Simulation summary

InGaAsSb [R3m] by LDA -> density of states within about 0.2 eV of the Fermi level 0.115 states/eV per atom
MnP-type FeP, +2% equibiaxial strain in (001) by PBEsol (remark: not the ground state) -> density of states within about 0.2 eV of the Fermi level 0.511 states/eV per atom, spin polarisation near the Fermi level -50.37 %, largest spin moment on one atom 0.421 μB, energy relative to the unstrained cell 11.17 meV/atom, mean in-plane stress, positive in tension 7.785 GPa [lab value: unstrained FeP (MnP-type orthorhombic, helimagnetic, Pnma): ordered moment 0.46 μB (for Fe, neutron diffraction)]
TiMoS<sub>4</sub> [P-6m2], +1.5% equibiaxial strain in (0001) by LDA (remark: doubtful) -> density of states within about 0.2 eV of the Fermi level 0.262 states/eV per atom
Cs<sub>2</sub>AuInBr<sub>6</sub> [P4/mmm] by PBE+D3(BJ) -> density of states within about 0.2 eV of the Fermi level 0.094 states/eV per atom
HfTiCN [P3m1] by LDA -> density of states within about 0.2 eV of the Fermi level 0.402 states/eV per atom, mean Fermi velocity 3.994 10⁵ m/s
PdNi<sub>3</sub> [P4/mmm], ε_[110] = -3.6%, uniaxial by AM05 -> density of states within about 0.2 eV of the Fermi level 1.814 states/eV per atom, spin polarisation near the Fermi level -78.34 %, largest spin moment on one atom 0.702 μB
Sc<sub>2</sub>ZrAs<sub>2</sub>Se<sub>2</sub> [Pmmm], +4.5% equibiaxial strain in (010) by PBEsol -> density of states within about 0.2 eV of the Fermi level 0.457 states/eV per atom, energy relative to the unstrained cell 55.37 meV/atom, mean in-plane stress, positive in tension 8.073 GPa
D022 VAl3 [I4/mmm], +3.6% biaxial strain in the (001) plane, other dimensions held by WC -> density of states within about 0.2 eV of the Fermi level 0.276 states/eV per atom, mean Fermi velocity 1.871 10⁵ m/s
hexagonal FeSe [P63/mmc], +1.5% biaxial strain in the (0001) plane by LDA -> density of states within about 0.2 eV of the Fermi level 1.174 states/eV per atom, mean Fermi velocity 2.898 10⁵ m/s, spin polarisation near the Fermi level -43.03 %, largest spin moment on one atom 2.170 μB
MoAlN2 [P4/mmm], on the lattice of MoVN2 by PBEsol (remark: doubtful) -> density of states within about 0.2 eV of the Fermi level 0.505 states/eV per atom
AgInCuSn [Pm], ε_[001] = -3%, uniaxial by LDA -> density of states within about 0.2 eV of the Fermi level 0.342 states/eV per atom
Ni<sub>2</sub>RuCuAl<sub>2</sub> [P-4m2], at 5 GPa by PBE -> density of states within about 0.2 eV of the Fermi level 0.869 states/eV per atom
Cu6SnGe [Pmm2] by r²SCAN -> density of states within about 0.2 eV of the Fermi level 0.245 states/eV per atom
ErAl<sub>2</sub>Ge<sub>2</sub> [P-3m1] by PBEsol -> density of states within about 0.2 eV of the Fermi level 2.318 states/eV per atom, spin polarisation near the Fermi level -92.54 %, largest spin moment on one atom 2.389 μB
C54 TiSi2 [Fddd], -0.75% uniaxial strain along [100] by optB88-vdW -> density of states within about 0.2 eV of the Fermi level 0.380 states/eV per atom, energy relative to the unstrained cell 0.667 meV/atom, uniaxial stress, positive in tension -1.920 GPa
CrTi<sub>2</sub>HfN<sub>4</sub> [Pmmm], +1% equibiaxial strain in (001) by PBE -> density of states within about 0.2 eV of the Fermi level 0.400 states/eV per atom, spin polarisation near the Fermi level -5.83 %, largest spin moment on one atom 2.015 μB
Ti<sub>3</sub>NbN<sub>4</sub> [I4/mmm], +1% equibiaxial strain in (110) by PBEsol -> density of states within about 0.2 eV of the Fermi level 0.448 states/eV per atom
HfTa<sub>2</sub>C<sub>2</sub>Si [P-3m1], at 2.5 GPa by PBEsol -> density of states within about 0.2 eV of the Fermi level 0.572 states/eV per atom
MnAu<sub>2</sub> [I4/mmm] by PBEsol -> density of states within about 0.2 eV of the Fermi level 0.311 states/eV per atom, mean Fermi velocity 8.137 10⁵ m/s, spin polarisation near the Fermi level -0.30 %, largest spin moment on one atom 3.809 μB [lab value: ordered moment 3 μB (CaC2 type, for Mn)]
Ga<sub>4</sub>NPAs<sub>2</sub> [R3m], cell parameters taken from Al<sub>4</sub>NPAs<sub>2</sub> by LDA -> density of states within about 0.2 eV of the Fermi level 0.070 states/eV per atom
Hf<sub>2</sub>Cr<sub>3</sub>CN<sub>4</sub> [R-3m], cell parameters taken from Hf<sub>2</sub>Ti<sub>3</sub>CN<sub>4</sub> by PBEsol -> density of states within about 0.2 eV of the Fermi level 0.508 states/eV per atom, spin polarisation near the Fermi level 46.96 %, largest spin moment on one atom 2.649 μB
Cr<sub>3</sub>MnS<sub>4</sub> [P2/m] by WC (remark: not the ground state) -> density of states within about 0.2 eV of the Fermi level 0.793 states/eV per atom, spin polarisation near the Fermi level -11.78 %, largest spin moment on one atom 2.775 μB
LiC<sub>6</sub> [P6/mmm], +1.5% equibiaxial strain in (0001) by GFN1-xTB (tight binding) -> density of states within about 0.2 eV of the Fermi level 0.199 states/eV per atom, energy relative to the unstrained cell 13.33 meV/atom, mean in-plane stress, positive in tension 16.16 GPa
ZrN [P63/mmc], +1% uniaxial strain along [0001] by AM05 -> density of states within about 0.2 eV of the Fermi level 0.276 states/eV per atom
HfN [P6<sub>3</sub>/mmc], ε_[0001] = +0.8%, uniaxial by PBE -> density of states within about 0.2 eV of the Fermi level 0.275 states/eV per atom, energy relative to the unstrained cell 1.096 meV/atom, uniaxial stress, positive in tension 4.102 GPa
simple cubic Bi by PBE -> density of states within about 0.2 eV of the Fermi level 0.576 states/eV per atom, mean Fermi velocity 16.36 10⁵ m/s, shear modulus (Hill average) 17.13 GPa, Young's modulus (Hill average) 45.79 GPa, elastic constant C11 121.0 GPa, elastic constant C12 9.56 GPa [lab value: Bi (R-3m): shear modulus 12 GPa (static), Young's modulus 31.7 GPa (298 K)]
Pd<sub>2</sub>CoPtGe<sub>4</sub> [Pm] by PBEsol -> density of states within about 0.2 eV of the Fermi level 0.320 states/eV per atom
TaNbCo<sub>6</sub> [P4/mmm], ε = +2% along [100], all other strain components zero by PBEsol -> density of states within about 0.2 eV of the Fermi level 1.038 states/eV per atom, energy relative to the unstrained cell 5.536 meV/atom, uniaxial stress, positive in tension 7.793 GPa
MoCoNiCu [I-4m2], +2.25% [110]/[001] shear strain by LDA -> density of states within about 0.2 eV of the Fermi level 0.805 states/eV per atom, mean Fermi velocity 2.768 10⁵ m/s
NiFe [R-3m] by MS2 -> density of states within about 0.2 eV of the Fermi level 0.849 states/eV per atom, mean Fermi velocity 3.789 10⁵ m/s, spin polarisation near the Fermi level -64.40 %, largest spin moment on one atom 2.637 μB [lab value: NiFe (alloy, Fm-3m): ordered moment 2.6 μB (for Fe, neutron diffuse scattering)]
Ca<sub>2</sub>LaCP [P4mm] by PBEsol+SOC -> density of states within about 0.2 eV of the Fermi level 0.087 states/eV per atom
Cr<sub>2</sub>CN [P-6m2], ε_[0001] = -1.5%, uniaxial by SCAN -> density of states within about 0.2 eV of the Fermi level 0.461 states/eV per atom